First-principles data

At the DFT-PBEsol level, hexagonal titanium(III) nitride (TiN) (P6_3/mmc) shows a lattice constant a of 2.911 Å and a lattice constant c of 5.069 Å.
According to DFT-PBEsol, Al5P3Sb2 (Cm) has a hole mass (harmonic mean over directions) of 0.304 m_e.
At the DFT-r2SCAN level, a neutral C vacancy in hexagonal CrMo3C2N2 (P-6m2) (32-atom cell) shows a density of states within about 0.4 eV of the Fermi level of 0.464 states/eV per atom.
According to DFT-r2SCAN, the (10-10) surface of wurtzite HgS (P63mc) (3.6 Å film) has an ionization energy of 5.6 eV. In experiments on HgS (phase not stated), the ionisation energy is 5.9 eV (photoelectric threshold).
According to DFT-r2SCAN, the (010) face of orthorhombic GaAl2P2As (Imm2) (3.9 Å film) has a mean distance to the nearest neighbour of 2.305 Å, a distance between the film's outermost nuclei of 3.386 Å and a shortest distance between two atoms of 2.282 Å.
According to DFT-HSE06, CuPt-ordered In2PAs (R3m) has a theoretical band gap of 0.8 eV.
At the DFT-r2SCAN level, Cd4Se3S (P-43m) shows an energy of formation of -0.8 eV/atom.
At the DFT-PBE level, the (0001) face of trigonal intermetallic RuIr2 (P-3m1) (6.7 Å film) shows a mean distance to the nearest neighbour of 2.654 Å, a distance between the film's outermost nuclei of 4.279 Å and a shortest distance between two atoms of 2.654 Å.
At the DFT-PBEsol level, InGa3As3P (Amm2) shows a volume of 23 Å³/atom.
At the DFT-r2SCAN level, Hf2NbTi2C5 (Imm2) shows a density of states within about 0.2 eV of the Fermi level of 0.193 states/eV per atom.
According to PW91, the (001) face of B1 sodium fluoride (11.7 Å film) has a theoretical smallest direct gap of 5.674 eV. As measured, bulk NaF (Fm-3m) has a band gap of 11.9 eV.
At the DFT-PBE level, monoclinic PtPd3Si3Ge (Cc) shows a density of states within about 0.4 eV of the Fermi level of 0.273 states/eV per atom.
At the PBE+D4 level, the (100) face of orthorhombic intermetallic Au3Bi (Pmmn) (9.3 Å film) shows a density of states within about 0.2 eV of the Fermi level of 0.377 states/eV per atom.
At the DFT-PBEsol level, the (11-20) face of hexagonal yttrium scandium aluminum oxide (Y2ScAlO6) (P-6m2) (3.5 Å film) shows a surface energy of 1.0 J/m2.
At the DFT-PBE level, the (001) surface of CuP2 (P21/c) (10.5 Å film) shows a mean distance to the nearest neighbour of 2.231 Å, a distance between the film's outermost nuclei of 9.394 Å and a shortest distance between two atoms of 2.166 Å.
At the DFT-PBE level, tetragonal ordered Al0.5In0.5 (P4/mmm) (remark: doubtful: it includes the strain energy of another functional's geometry) shows an energy of mixing from Al and In in the Fm-3m structure of 181.4 meV/atom.
According to DFT-PBEsol, monoclinic intermetallic PdCd2Al (Pm) has an energy of formation of -0.3 eV/atom.
At the DFT-PBE level, the (100) face of monoclinic niobium tungsten silicide (NbWSi4) (C2/m) (16.0 Å film) shows a density of states within about 0.2 eV of the Fermi level of 0.442 states/eV per atom.
At the DFT-PBE level, the (11-20) surface of LaYO3 (P3m1) (9.5 Å film) shows a mean distance to the nearest neighbour of 2.256 Å, a distance between the film's outermost nuclei of 8.000 Å and a shortest distance between two atoms of 2.140 Å.
At the PBEsol+D3 level, the (100) face of monoclinic ordered MgSe0.4Te0.6 (C2/m) (18.3 Å film) shows an electron affinity of 4.0 eV.
At the mBJ level, tetragonal carborundum (SiC) (I-4m2) (under -1.2% of biaxial strain in the (001) plane) shows a theoretical widest gap near the Fermi level of 2.232 eV and a theoretical gap between filled and empty levels of 2.232 eV. In the lab, unstrained SiC (4H polytype, P63mc) shows a band gap of 3.26 eV.
At the DFT-r2SCAN level, orthorhombic vanadium tungsten silicide (VWSi4) (Cmmm) shows a volume of 13 Å³/atom.
According to DFT-PBEsol, tetragonal intermetallic Mn2CuAuIn8 (P422) (remark: not the ground state; doubtful: it includes the strain energy of another functional's geometry) has an energy of mixing from MnCuIn4 and MnAuIn4 in the I422 structure of 2.673 meV/atom.
At the DFT-PBEsol level, the (001) surface of TiW (P21/m) (15.4 Å film) shows a density of states within about 0.2 eV of the Fermi level of 1.336 states/eV per atom.
At the HSEsol level, trigonal magnesium zinc oxide (MgZn2O3) (P3m1) shows a theoretical widest gap near the Fermi level of 2.743 eV and a theoretical gap between filled and empty levels of 2.743 eV. Measurements on MgZn2O3 (alloy, P63mc) find a band gap of 3.99 eV (film, optical transmission).
According to DFT-r2SCAN, the (11-20) surface of PdTeSe (P3m1) (9.8 Å film) has a mean distance to the nearest neighbour of 2.514 Å, a distance between the film's outermost nuclei of 7.575 Å and a shortest distance between two atoms of 2.456 Å.
According to PET-OMAD-S+D3(BJ) (machine-learned potential), the (010) face of orthorhombic ordered In0.5Al0.5N (Pna2_1) (10.0 Å film) has a surface energy of 2.3 J/m2.
According to PBE+D4, the (100) face of monoclinic Cu2NI (C2) (7.0 Å film) (remark: doubtful: the average over energy may be far from the value at the Fermi level itself, and can even change the other way) has a density of states within about 0.2 eV of the Fermi level of 0.484 states/eV per atom.
At the SevenNet-0 (machine-learned potential) level, ScInAl2N4 (P2/m) shows an energy of formation of -1.0 eV/atom.
At the HSE06@PBE level, O-site N (3-fold site) in fergusonite yttrium orthoniobate (12.5% N) shows a theoretical widest gap near the Fermi level of 2.597 eV, a theoretical gap between filled and empty levels of 1.841 eV, a net spin moment of the cell of 1 μB and a largest spin moment on one atom of 0.250 μB. As measured, undoped YNbO4 (C2/c) has a band gap of 4.4 eV (transmittance).
According to DFT-PBEsol, monoclinic ordered Sn0.25Si0.25Ge0.5 (Pm) has a density of states within about 0.4 eV of the Fermi level of 0.074 states/eV per atom.
According to DFT-PBE, In2AlAs3 (P3m1) has a lattice constant a of 4.264 Å and a lattice constant c of 20.95 Å.